| formula | symmetry | case | measured | functional | result |
|---|---|---|---|---|---|
| sodium chromite (NaCrO2) | C2/m, monoclinic | Sr-on-Na substitution, 1 out of 8 | - | DFT (PBE) | a-axis lattice constant 5.200 angstrom; lattice parameter b 3.063 angstrom; unit-cell edge length c 5.695 angstrom; average bond length at the dopant site (6 nearest neighbors) 2.430 angstrom; relative change in mean atomic volume 3.524 % |
| monoclinic tantalum ditelluride | C2/m, monoclinic | - | a = 14.76, b = 3.63, c = 9.32 Å (X-ray diffraction at room temperature, on the paper's own axes) | PBE+D3(BJ) | a-axis lattice constant 14.49 angstrom; lattice parameter b 3.605 angstrom; unit-cell edge length c 9.250 angstrom |